Computed values

Formula, Symmetry, Case, Method, Result, experimental value
AgCdGaTe3, I-42d, -, r2SCAN+rVV10, net magnetic moment 0.00 μB per atom, -
RbVO3, Pbcm, -, HSE06 hybrid DFT, theoretical least direct gap 4.72 eV; theoretical band gap with spin-orbit coupling 4.69 eV, "band gap = 3.1 eV (powder, 295 K, diffuse reflectance)"
Sc3O4Br, Cmcm, -, "r2SCAN, of the electrons alone, at long wavelengths", birefringence 0.033; refractive index 2.095, -
Nb15MoO40F, C2, -, r2SCAN meta-GGA, net magnetic moment 0.00 μB per atom, -
CaCu5-type YCu5, P6/mmm, -, r2SCAN+rVV10, formation energy -0.19 eV per atom, -
kesterite Ag2ZnGeS4, I-4, temperature: 300, HSE06 hybrid DFT, lattice thermal conductivity in its best direction at 300 K by the Boltzmann equation in HSE06 1.15 W/(m K); mean lattice thermal conductivity with one isotope of each element at 300 K by the Boltzmann equation in HSE06 1.10 W/(m K); share of the heat-carrying phonons' scattering that is by four-phonon collisions at 300 K by the Boltzmann equation in HSE06 29.7 %; free path beyond which half of the heat is carried at 300 K by the Boltzmann equation in HSE06 32.9 nm; lattice thermal conductivity along a at 300 K by the Boltzmann equation in HSE06 1.15 W/(m K); lattice thermal conductivity along b at 300 K by the Boltzmann equation in HSE06 1.15 W/(m K), -
Ni9In3H2, P-3m1, -, r2SCAN meta-GGA, density 9.42 g/cm³; energy above competing phases 21 meV/atom; cohesive energy 3.95 eV/atom; states at Fermi level 0.60 per eV per atom, -
MgBeSn2P4, I-4, -, perturbation theory (r2SCAN), "electronic permittivity, as AMSET was given it 9.2", -
Hf2NbTe2, I4/mmm, -, r2SCAN+D4, shear modulus 34 GPa; Young's modulus 84 GPa, -
LaHfSbO6(2-1-12) slab, P312, -, r2SCAN meta-GGA, surface energy 1.13 J/m², -
SrAl2Si2, P-3m1, -, r2SCAN meta-GGA, volume 22.6 Å³ per atom, -
Ag2CdSnSeS3, Cm, -, r2SCAN meta-GGA, volume 25.3 Å³ per atom, -
MgRu4Si3(113) slab, P4/mmm, -, r2SCAN meta-GGA, work function 4.21 eV, -
zinc-blende CoO, F-43m, -, HSE06 hybrid DFT, net magnetic moment 0.00 μB per atom, -
umangite (Cu3Se2), -, -, r2SCAN meta-GGA, shear modulus 25 GPa; Young's modulus 67 GPa, -
TiRuSi, Pnma, -, r2SCAN+rVV10, net magnetic moment 0.00 μB per atom, -
chalcopyrite MgSnAs2, -, -, strained cells' stresses (r2SCAN), "longitudinal modulus, as AMSET was given it 87 GPa", -
KTlSiSe3, C2/m, -, r2SCAN+rVV10, formation energy -0.84 eV per atom, -
Sc7P3(11-22) slab, P6_3mc, -, r2SCAN+rVV10, surface energy 1.57 J/m², -
Ag2ZnSnS4, I-42m, -, DD-r2SCANH with spin-orbit coupling, excess of the least direct gap over the band gap by DD-r2SCANH 0.00 eV, -
CdZn4Se4S, R3m, -, HSE06 hybrid DFT, theoretical band gap 2.22 eV, -
AlS, R3m, -, HSE06+D3, theoretical least direct gap 3.27 eV; density 2.35 g/cm³; energy above competing phases 77 meV/atom, -
inverse perovskite Sr3GeO, Pnma, -, HSE06 hybrid DFT, theoretical band gap 0.78 eV, -
BeSiAsP, I2_12_12_1, no spin, r2SCAN+rVV10, volume 17.7 Å³ per atom, -